Simulation summary

RuOsTe4 [P21/c, No. 14]
functional: r2SCAN
compression modulus: 129 GPa

Cs2Co2O5 [R-3, No. 148]
functional: r2SCAN
volume: 22.9 Å^3/atom

NbIrSi [F-43m, No. 216]
functional: r²SCAN+rVV10
volume: 17.2 Å^3/atom
experimental value: NbIrSi (Pnma): volume 14.76 Å³/atom (diffraction)

Ru4Al3B2 [P4/mmm, No. 123]
functional: r2SCAN
compression modulus: 241 GPa

LiNi3O6 [C2/m, No. 12]
functional: r²SCAN+U
volume: 10.0 Å^3/atom

LiCuBe4 [F-43m, No. 216]
functional: r2SCAN
compression modulus: 105 GPa

Hf2Co3BeSi4 [P-4m2, No. 115]
functional: r2SCAN
magnetic moment: 0.00 Bohr magnetons per atom

Ba12Ho7AlO24 [P-1, No. 2]
functional: HSE06
theoretical density: 7.07 g/cm3
energy above the lowest-energy combination of other phases: 36 meV/atom